Hf2Ni4ZnGa [P-3m1] / PET-OMat-S (machine-learned potential) / cell volume per atom 14 Å^3/atom
K₆AsBi [P6̄m2], ε_biax = -0.5% in the (101̄0) plane / HSE06 / cell volume per atom 41 Å^3/atom
C₇H₁₆F₃NO₃S [P1̄], P = 0.5 GPa / r2SCAN+rVV10 / cell volume per atom 9 Å^3/atom; vs experimental value: C7H16F3NO3S (P-1) at ambient pressure: volume 10.01 Å³/atom (173 K, diffraction)
AlNi₁₂P₃ [P4/mmm] / SevenNet-0 (machine-learned potential) / cell volume per atom 11 Å^3/atom
Rh₅Hf [Cmmm], ε_biax = +0.5% in the (001) plane / PET-OMAD-S (machine-learned potential) / cell volume per atom 14 Å^3/atom
CoRuTa [P6₃/mmc] / PBEsol / cell volume per atom 13 Å^3/atom
MnPt₆Cr [P4/mmm] / PET-OMat-S (machine-learned potential) / cell volume per atom 15 Å^3/atom
Sn₂Cd₄STe₅ [P3m1] / LDA / cell volume per atom 26 Å^3/atom
Sn₅SiGe₆ [P3m1], ε_biax = -1% in the (0001) plane / PBEsol / cell volume per atom 27 Å^3/atom
NiIr₃ [P4/mmm] / r²SCAN / cell volume per atom 13 Å^3/atom
Sc4Te3Se [Cmmm], -1.2% uniaxial strain along [100] / PET-MAD-S 1.6 (machine-learned potential) / cell volume per atom 24 Å^3/atom
C5H13N3O3 [P-1], +1% biaxial strain in the (001) plane / rVV10 (remark: doubtful: the cell isn't fully relaxed) / cell volume per atom 9 Å^3/atom; vs experimental value: unstrained C5H13N3O3 (P-1): volume 9.02 Å³/atom (120 K, diffraction)